DFT results

[MACE-MPA-0 (machine-learned potential)] AgGaSe2 [R-3m], on the lattice of AgInSe2 (remark: without LO-TO splitting): highest phonon wavenumber at q = 0 (without LO–TO splitting) = 139 cm-1 [expt.: unstrained AgGaSe2 (I-42d): highest zone-centre phonon = 252 cm⁻¹ (by infrared spectroscopy)]
[PBEsol] In₃BN₃P [P3m1], -2% biaxial strain in the (11-20) plane (remark: without LO-TO splitting): highest phonon wavenumber at q = 0 (without LO–TO splitting) = 940 cm-1
[vdW-DF3-opt1] Ga2TeS [P63mc] (remark: without LO-TO splitting): highest phonon wavenumber at q = 0 (without LO–TO splitting) = 303 cm-1
[HSE06] ZrNiCuAl [F-43m], +1.5% biaxial strain in the (001) plane (remark: without LO-TO splitting): highest phonon wavenumber at q = 0 (without LO–TO splitting) = 285 cm-1